DFT results

Rb2CoO3 in #64 by r2SCAN+U -> highest phonon frequency 744 cm-1, mean phonon frequency 256 cm-1, Debye temperature of the mean phonon frequency 492 K, widest phonon gap 241 cm-1, zero point energy 47.7 meV/atom, isochoric specific heat at 298 K 0.456 J/(g K)
NaBaBO3 in C2/m by DFT (r2SCAN) -> highest phonon frequency 1312 cm-1, highest longitudinal phonon frequency at gamma 1312 cm-1, mean phonon frequency 414 cm-1, Debye temperature of the mean phonon frequency 795 K, widest phonon gap 294 cm-1, zero point energy 77.1 meV/atom
CuCdAlTe3 in #8 by r2SCAN+rVV10 -> highest phonon frequency 341 cm-1, highest longitudinal phonon frequency at gamma 341 cm-1, mean phonon frequency 139 cm-1, Debye temperature of the mean phonon frequency 267 K, widest phonon gap 68 cm-1, zero point energy 25.9 meV/atom
BiScS3 in #161 by DFT (r2SCAN) -> highest phonon frequency 354 cm-1, highest longitudinal phonon frequency at gamma 354 cm-1, mean phonon frequency 181 cm-1, Debye temperature of the mean phonon frequency 348 K, widest phonon gap 25 cm-1, zero point energy 33.7 meV/atom
CaLaO(BO3) in #62 by DFT (r2SCAN) -> highest phonon frequency 1323 cm-1, highest longitudinal phonon frequency at gamma 1323 cm-1, mean phonon frequency 420 cm-1, Debye temperature of the mean phonon frequency 805 K, widest phonon gap 263 cm-1, zero point energy 78.1 meV/atom
CsAsOF4 in #14 by DFT (r2SCAN) -> highest phonon frequency 761 cm-1, mean phonon frequency 321 cm-1, Debye temperature of the mean phonon frequency 615 K, widest phonon gap 48 cm-1, zero point energy 59.6 meV/atom, isochoric specific heat at 298 K 0.457 J/(g K)
Mg3SnTe4 in P2/c by r2SCAN+rVV10 -> highest phonon frequency 260 cm-1, highest longitudinal phonon frequency at gamma 260 cm-1, mean phonon frequency 116 cm-1, Debye temperature of the mean phonon frequency 223 K, widest phonon gap 0 cm-1, zero point energy 21.6 meV/atom
BaAlGe in #187 by DFT (r2SCAN) -> highest phonon frequency 343 cm-1, mean phonon frequency 146 cm-1, Debye temperature of the mean phonon frequency 279 K, widest phonon gap 108 cm-1, zero point energy 27.1 meV/atom, isochoric specific heat at 298 K 0.298 J/(g K)
Rb3BP2 in #15 by r2SCAN+rVV10 -> highest phonon frequency 1172 cm-1, highest longitudinal phonon frequency at gamma 1172 cm-1, mean phonon frequency 201 cm-1, Debye temperature of the mean phonon frequency 385 K, widest phonon gap 625 cm-1, zero point energy 37.3 meV/atom
InCr3VTe8 in #160 by r2SCAN+rVV10 (remark: has imaginary modes; may be too low, without LO-TO splitting) -> highest phonon frequency 236 cm-1
Cu2MnSnTe2Se2 in #5 by r2SCAN+rVV10 (remark: may be too low, without LO-TO splitting) -> highest phonon frequency 234 cm-1
Ba2MgAs2 in #36 by r2SCAN+rVV10 -> highest phonon frequency 277 cm-1, highest longitudinal phonon frequency at gamma 277 cm-1, mean phonon frequency 129 cm-1, Debye temperature of the mean phonon frequency 247 K, widest phonon gap 20 cm-1, zero point energy 24.0 meV/atom
Mg2FeTeO6 in P1 by r2SCAN+U -> highest phonon frequency 732 cm-1, highest longitudinal phonon frequency at gamma 731 cm-1, mean phonon frequency 388 cm-1, Debye temperature of the mean phonon frequency 745 K, widest phonon gap 20 cm-1, zero point energy 72.2 meV/atom
KZnB3O6 in #2 by DFT (r2SCAN) -> highest phonon frequency 1530 cm-1, highest longitudinal phonon frequency at gamma 1530 cm-1, mean phonon frequency 571 cm-1, Debye temperature of the mean phonon frequency 1096 K, widest phonon gap 82 cm-1, zero point energy 106.2 meV/atom
6H-Ba3ZnRu2O9 by DFT (r2SCAN) -> highest phonon frequency 758 cm-1, mean phonon frequency 296 cm-1, Debye temperature of the mean phonon frequency 568 K, widest phonon gap 22 cm-1, zero point energy 55.1 meV/atom, isochoric specific heat at 298 K 0.372 J/(g K) [lab value: Debye temperature = 390 K (polycrystal, calorimetric, heat capacity)]
Mg3(BO3)2 in #58 by DFT (r2SCAN) -> highest phonon frequency 1421 cm-1, highest longitudinal phonon frequency at gamma 1421 cm-1, mean phonon frequency 537 cm-1, Debye temperature of the mean phonon frequency 1030 K, widest phonon gap 232 cm-1, zero point energy 99.9 meV/atom